Calculated properties

| compound | symmetry | functional | remark | result | measured |
|---|---|---|---|---|---|
| tetragonal Cu2CdTiS4 | I-42m, #121 | PET-MAD-S 1.6 (machine-learned potential) | - | volume 20.0 Å³/atom | - |
| tetragonal silver aluminum oxide | I-42d, #122 | DFT (PBEsol) | - | shear modulus (Hill average) 14.62 GPa; Young's modulus (Hill average) 42.25 GPa; energy relative to the R-3m structure 138.2 meV/atom; Poisson's ratio (Hill average) 0.445; longitudinal speed of sound in a polycrystal 5.158 km/s | - |
| rhombohedral Ga3AlN3P | R3m, #160 | optB88-vdW | doubtful: the gap is so narrow that the bands may be inverted | hole mass (harmonic mean over directions) 0.350 m_e | - |
| tetragonal BaCo2SbAs | I4mm, #107 | PET-OMat-S (machine-learned potential) | - | elastic constant C44 43.48 GPa; Poisson's ratio (Hill average) 0.275; longitudinal speed of sound in a polycrystal 3.713 km/s; transverse speed of sound in a polycrystal 2.070 km/s; elastic Debye temperature 245.7 K | - |
| cubic lithium zinc nitride | F-43m, #216 | PBEsol0 | - | calculated smallest direct gap 2.340 eV | band gap = 1.98 eV (photoacoustic spectroscopy) |
| tetragonal TiSnTe | P4/nmm, #129 | DFT (PBEsol) | - | lowest optical phonon at the zone centre (negative if imaginary) 71.75 cm⁻¹ | - |
| CaInGeH | P3m1 | HSE06 hybrid DFT | - | lowest optical phonon at the zone centre (negative if imaginary) 120.4 cm⁻¹ | - |
| tetragonal Sc3Ni2Zn | P4/mmm, #123 | MACE-MPA-0 (machine-learned potential) | - | volume 16.8 Å³/atom | - |
| rhombohedral Pb2AsI | R-3m, #166 | HSEsol | - | calculated band gap 0.00 eV | - |
| tetragonal KAuGe2 | P4/mmm, #123 | SevenNet-0 (machine-learned potential) | - | lowest optical phonon at the zone centre (negative if imaginary) -56.75 cm⁻¹ | - |
| PtPdSe4 | P21/c | rVV10 | - | lowest optical phonon at the zone centre (negative if imaginary) 15.30 cm⁻¹ | - |
| tetragonal CaMgAg | I4mm, #107 | TM | doubtful | density of states within about 0.2 eV of the Fermi level 0.532 states/eV per atom | - |